Simulation summary

r²SCAN run on tetragonal Mn3FeIr6 (space group P4/mmm, no. 123) finished: atomic volume = 13.7 Å^3/atom
r²SCAN run on W3FeB4 (space group Pmm2) finished: atomic volume = 9.9 Å^3/atom
r²SCAN run on LiInS2 (space group Pna21) finished: atomic volume = 22.9 Å^3/atom [measured: volume = 22.43 Å³/atom (diffraction)]
r²SCAN run on cubic PdAsSe (space group P213, no. 198) finished: atomic volume = 19.3 Å^3/atom [measured: volume = 18.87 Å³/atom (diffraction)]
r²SCAN run on Sc4NiSi5 (space group Pmmn) finished: atomic volume = 16.8 Å^3/atom
r²SCAN+rVV10 run on monoclinic ZnAl2Te4 (space group C2/m, no. 12) finished: atomic volume = 31.9 Å^3/atom
r²SCAN+rVV10 run on CsK2As (space group Fm-3m) finished: atomic volume = 34.2 Å^3/atom
r²SCAN+rVV10 run on trigonal Mn5AlTe8 (space group P3m1, no. 156) finished: atomic volume = 25.8 Å^3/atom
GGA-PBE run on FeB-type HfB finished: atomic volume = 13.0 Å^3/atom
r²SCAN run on monoclinic SnNbS3 (space group P21/c, no. 14) finished: atomic volume = 23.0 Å^3/atom
GGA-PBE run on tetragonal NaVH5 (space group P4/nmm, no. 129) finished: atomic volume = 7.3 Å^3/atom
GGA-PBE run on tetragonal Fe3NiN (space group P4/mmm, no. 123) finished: atomic volume = 10.7 Å^3/atom
r²SCAN+U run on orthorhombic Dy2MnSbO7 (space group Imma, no. 74) finished: atomic volume = 12.1 Å^3/atom
r²SCAN run on orthorhombic Ti3ZnAl6 (space group Cmmm, no. 65) finished: atomic volume = 15.4 Å^3/atom
r²SCAN run on Mg2Cu3Si (space group P63/mmc) finished: atomic volume = 14.0 Å^3/atom
GGA-PBE run on monoclinic GdTaB3 (space group P21/m, no. 11) finished: atomic volume = 12.5 Å^3/atom